DFT results

## Al2CoIr (#225)
DFT-PBE results
mean atomic volume: 12.8 Å³ per atom

## α-cristobalite GeO2, biaxially strained by -1% in the (001) plane
MACE-MPA-0 (machine-learned potential) results
mean atomic volume: 15.8 Å³ per atom
expt.: unstrained GeO2 (P42/mnm): volume = 9.21 Å³/atom (diffraction)

## SnZnO2 (#6)
DFT-PBE results
mean atomic volume: 15.7 Å³ per atom

## PbSi3C2Ge2 (#156), at 6 GPa
DFT-r2SCAN results
remark: doubtful: the k-mesh, or the interpolation on it, may be too coarse
density of states within about 0.2 eV of the Fermi energy: 0.162 states/eV per atom

## NbYO4 (#115)
DFT-PBEsol results
remark: doubtful
me*: 0.60 m₀

## TaInYKO6 (#99)
PBE+D3(BJ) results
density: 6.373 g/cc
nearest-neighbor distance averaged over all atoms: 2.134 Å
a-axis lattice constant: 4.004 Å
unit-cell parameter c: 8.447 Å
average nearest-neighbor distance at the 5-coordinate In site: 2.106 Å

## BiI3, nanosheet
PBE+D3(BJ) results
theoretical energy band gap: 2.56 eV

## ScCuO2 (#123)
PBE+D3(BJ) results
mean atomic volume: 10.4 Å³ per atom
expt.: ScCuO2 (P63/mmc): volume = 12.77 Å³/atom (100 K, diffraction)

## PbPt6Si2 (#189)
DFT-PBEsol results
density: 16.64 g/cc
nearest-neighbor distance averaged over all atoms: 2.495 Å
a-axis lattice constant: 6.928 Å
unit-cell parameter c: 3.442 Å
average nearest-neighbor distance at the 9-coordinate Pb site: 2.742 Å

## In7P2As5 (#160)
DFT (LDA) results
theoretical energy band gap: 0.00 eV

## rock-salt AgCl (Fm-3m)
WC results
me*: 0.26 m₀
expt.: electron mass = 0.431 m_e (polaron mass, low temperature, cyclotron resonance)

## TaAlO4 (#13)
DFT-PBE results
theoretical lowest direct bandgap: 3.841 eV

## ScInN2 (#156)
HSE03 results
theoretical energy band gap: 2.41 eV

## SbVO4 (#65)
HSE03 results
largest local magnetic moment (spin contribution): 1.515 μ_B

## Zn2AsBr (#160), ε_[11-20] = +1.5%, uniaxial
DFT (LDA) results
strain energy: 0.904 meV atom⁻¹
uniaxial stress (+ tensile, − compressive): 0.916 GPa

## WSeTe (#187)
PET-OMAD-S (machine-learned potential) results
remark: doubtful: it includes the strain energy of another functional's geometry
formation energy from the elements: -0.29 eV atom⁻¹

## W2NbTa (#12)
PET-OMat-S (machine-learned potential) results
lowest zone-center optical phonon frequency (negative if imaginary): 128.3 cm-1

## cubic SrF2
PBE+D3(BJ) results
mean atomic volume: 16.7 Å³ per atom
expt.: volume = 16.26 Å³/atom (diffraction)

## V2Ti2HfN5 (#71), sheared by +3% between the [100] and [001] axes
DFT-PBE results
density of states within about 0.2 eV of the Fermi energy: 0.625 states/eV per atom

## Pt2PdMn (#99), lattice parameters set to MnPdCo2 values
DFT-PBE results
density of states within about 0.2 eV of the Fermi energy: 1.131 states/eV per atom
spin polarisation of the electronic states near the Fermi level: -4.81 %
largest local magnetic moment (spin contribution): 3.314 μ_B

## ZrPtS2Se2 (C2/m), +1% biaxial strain in the (100) plane
PBE+D3(BJ) results
d_max from Se to its first coordination shell: 2.694 Å
out-of-plane strain ε⊥ for the (100) orientation: -1.218 %

## Tl6SiGeF14 (#65), at 4.5 GPa
DFT-PBE results
theoretical energy band gap: 3.43 eV

## Pb4SSe2Te (R3m)
DFT (LDA) results
remark: doubtful: it includes the strain energy of another functional's geometry
formation energy from the elements: -0.45 eV atom⁻¹

## MgBrI (#156), ε_[11-20] = -1.6%, uniaxial
DFT (LDA) results
strain energy: 1.306 meV atom⁻¹
uniaxial stress (+ tensile, − compressive): -0.872 GPa